DFT results

r2SCAN+rVV10 run on L12 SnPt3 finished: heat of formation = -0.41 eV per atom; vs expt.: formation enthalpy = -200.8 kJ/mol (298 K, direct calorimetry)